Relaxed structures from a DFT study of C on Si's site in Si3N4 (P63/m)

They can include metastable forms and reference structures, such as a clean host or a free molecule. Learned potentials proposed many of the starting structures, and made any amorphous part.

A periodic cell (CN48Si35, charge +1, net moment 1 μB), relaxed in HSE06 with forces of up to 0.16 eV/Å left:
84
Lattice="3.8028 -6.5866 5.8122 -7.6055 0 5.8122 -3.8028 -6.5866 -5.8122" pbc="T T T"
N -2.783 -8.769 -2.172
N -6.182 -6.36 -2.208
N -2.413 -4.6 -2.189
N -4.824 -4.398 -0.822
Si -3.601 -9.243 -0.719
N -5.186 -8.547 -0.726
N -9.025 -6.795 -0.72
N -1.448 -6.762 -0.733
Si -6.229 -5.418 -0.749
Si -1.588 -5.041 -0.722
N -1.393 -1.979 -0.743
N -0.857 -11.161 -0.499
C -0.171 -11.161 0.725
N -2.803 -8.739 0.731
N 0.025 -8.627 0.721
Si -6.014 -8.089 0.731
Si -8.99 -7.749 0.732
Si -1.424 -7.694 0.728
N -6.189 -6.362 0.71
N -2.438 -4.591 0.718
Si -4.035 -3.915 0.681
N -3.824 -2.206 0.682
Si -2.229 -1.562 0.717
N -7.603 -8.769 0.767
N -0.863 -11.16 1.947
Si -2.427 -12.044 2.131
N -7.642 -4.387 2.139
Si -5.37 -11.646 2.173
N -3.769 -10.965 2.18
Si -3.602 -9.24 2.179
N -5.195 -8.548 2.195
N -9.021 -6.798 2.187
N -1.45 -6.761 2.185
Si -6.233 -5.418 2.169
Si 1.406 -5.388 2.209
Si -9.212 -5.082 2.196
Si -1.599 -5.036 2.178
N -4.832 -4.396 2.162
N 0.002 -4.381 2.184
Si -7.398 -2.667 2.17
Si 0.206 -2.669 2.181
N -1.381 -1.97 2.174
Si -0.177 -10.511 3.52
N -0.014 -8.782 3.495
N -6.196 -11.194 3.638
N -2.78 -8.777 3.632
Si 1.593 -8.093 3.614
Si -1.4 -7.728 3.616
N -6.203 -6.356 3.636
N -2.424 -4.586 3.636
Si -4.013 -3.889 3.628
N -6.593 -2.171 3.626
N -3.804 -2.173 3.623
Si -2.211 -1.51 3.626
Si -5.191 -1.151 3.625
Si -7.761 -10.508 3.746
Si -6.013 -8.079 3.655
Si -9.002 -7.736 3.654
N 1.43 -6.36 3.656
N -7.612 -8.781 3.776
Si -5.405 -11.67 5.076
N -3.833 -10.975 5.119
Si -3.595 -9.255 5.09
N -5.168 -8.532 5.094
N -1.406 -6.784 5.072
Si 1.373 -5.457 5.131
Si -6.201 -5.388 5.091
Si -1.584 -5.053 5.081
N -7.603 -4.377 5.08
N -4.806 -4.367 5.101
N 0.029 -4.38 5.096
Si -7.4 -2.664 5.081
N -6.409 -11.286 6.54
N -2.782 -8.758 6.535
Si -5.969 -8.016 6.541
Si -1.384 -7.732 6.529
N 1.346 -6.433 6.537
N -2.412 -4.603 6.546
N -6.596 -2.166 6.538
N -6.1 -6.294 6.557
Si -4.002 -3.9 6.583
N -5.173 -8.54 7.984
N -1.408 -6.783 7.988
N -4.795 -4.371 8.09

A periodic cell (CN48Si35, charge +1, net moment 1 μB), relaxed in DD-RSH-CAM with forces of up to 0.25 eV/Å left:
84
Lattice="3.8028 -6.5866 5.8122 -7.6055 0 5.8122 -3.8028 -6.5866 -5.8122" pbc="T T T"
N -2.787 -8.77 -2.172
N -6.182 -6.356 -2.208
N -2.41 -4.604 -2.189
Si -6.227 -5.414 -0.75
N -4.819 -4.398 -0.821
Si -3.606 -9.243 -0.719
N -5.189 -8.544 -0.726
N -9.026 -6.802 -0.721
N -1.448 -6.766 -0.736
Si -1.586 -5.045 -0.722
N -1.396 -1.976 -0.741
N -0.852 -11.161 -0.499
C -0.168 -11.164 0.725
N -2.808 -8.739 0.731
N 0.026 -8.605 0.722
Si -6.017 -8.083 0.73
Si -8.993 -7.755 0.732
Si -1.435 -7.687 0.729
N -6.19 -6.357 0.71
N -2.432 -4.594 0.718
Si -4.028 -3.915 0.682
N -3.823 -2.206 0.685
Si -2.232 -1.558 0.718
N -7.603 -8.769 0.764
N -0.858 -11.16 1.947
Si -2.424 -12.043 2.13
N -7.645 -4.388 2.139
Si -5.368 -11.653 2.173
N -3.768 -10.967 2.179
Si -3.607 -9.241 2.179
N -5.197 -8.545 2.193
N -9.022 -6.804 2.186
N -1.45 -6.764 2.19
Si -6.231 -5.413 2.168
Si 1.409 -5.382 2.211
Si -9.212 -5.089 2.197
Si -1.597 -5.04 2.179
N -4.827 -4.395 2.162
N 0.002 -4.38 2.185
Si -7.404 -2.667 2.17
Si 0.201 -2.668 2.181
N -1.385 -1.968 2.175
Si -0.168 -10.51 3.523
N -0.013 -8.781 3.499
N -6.192 -11.199 3.637
N -2.786 -8.778 3.632
Si 1.59 -8.089 3.617
Si -1.403 -7.733 3.619
N -6.202 -6.35 3.635
N -2.419 -4.59 3.637
Si -4.007 -3.891 3.628
N -6.599 -2.174 3.625
N -3.804 -2.174 3.623
Si -2.213 -1.506 3.627
Si -5.194 -1.158 3.624
Si -7.752 -10.506 3.744
Si -6.015 -8.074 3.652
Si -9.004 -7.741 3.652
N 1.431 -6.355 3.656
N -7.611 -8.779 3.771
Si -5.404 -11.678 5.074
N -3.836 -10.976 5.117
Si -3.602 -9.255 5.089
N -5.172 -8.526 5.092
N -1.407 -6.79 5.074
Si 1.376 -5.456 5.133
Si -6.198 -5.382 5.089
Si -1.581 -5.059 5.081
N -7.604 -4.376 5.079
N -4.8 -4.366 5.101
N 0.03 -4.382 5.098
Si -7.406 -2.663 5.081
N -6.408 -11.293 6.54
N -2.788 -8.761 6.534
Si -5.961 -8.004 6.541
Si -1.388 -7.739 6.529
N 1.348 -6.43 6.537
N -2.408 -4.607 6.546
N -6.6 -2.168 6.538
N -6.102 -6.286 6.556
Si -3.994 -3.899 6.583
N -5.177 -8.535 7.986
N -1.408 -6.79 7.988
N -4.789 -4.371 8.09
